Computed values

- Sc4FeAl3 in P4/mmm, +2.4% biaxial strain in the (001) plane, other dimensions held: LDA electronic density of states near the Fermi level (within about 0.2 eV) 0.459 states/eV per atom
- strontium lutetium ruthenium oxide Sr2LuRuO6 in P4/mmm: vdW-DF2 (remark: not the ground state) electronic density of states near the Fermi level (within about 0.2 eV) 0.377 states/eV per atom, maximum atom-resolved spin moment 1.694 Bohr magnetons [experimental value: Sr2LuRuO6 (P21/c): ordered moment 2.1 μB (powder, for Ru, neutron diffraction)]
- Zr3Hf3GeSi2 in P-62m: r2SCAN electronic density of states near the Fermi level (within about 0.2 eV) 0.481 states/eV per atom
- Fe-Co-Ni compound Fe2Co2Ni3 in Cmmm: PBEsol electronic density of states near the Fermi level (within about 0.2 eV) 0.719 states/eV per atom, electron spin polarization in an energy window around E_F -41.15 %, maximum atom-resolved spin moment 2.593 Bohr magnetons